First-principles data

GGA-PBEsol gives Pt12PdAu2 [C2/m, monoclinic] a calculated bandgap of 0.0 eV.

LDA gives the (110) surface of B2 TiZn [Pm-3m] (4.4 Å film) a calculated bandgap of 0.0 eV.

LDA gives the (001) surface of Nb3Mo4 [C2/m] (14.2 Å film) a calculated bandgap of 0.0 eV.

GGA-PBE gives PdRu3 [Pm-3m] a calculated bandgap of 0.0 eV.

HSE predicts that a sheet of tetradymite (Bi2Te2S) [R-3m] (2 layers) has a calculated bandgap of 1.1 eV. As measured, bulk Bi2Te2S (R-3m) has a band gap of 0.22 eV (polycrystal, from the Seebeck coefficient against temperature).

HSE gives SnBiSbTe4 [R-3m, rhombohedral] a calculated bandgap of 0.6 eV.

GGA-PBEsol gives Ga2AlSbAs2 [Cm] a calculated bandgap of 0.2 eV.

revPBE gives boron nitride [P-6m2, hexagonal] a calculated bandgap of 4.4 eV. When it is measured, the optical gap is 6.04 eV (deep-UV cryogenic micro-photoluminescence of the exciton).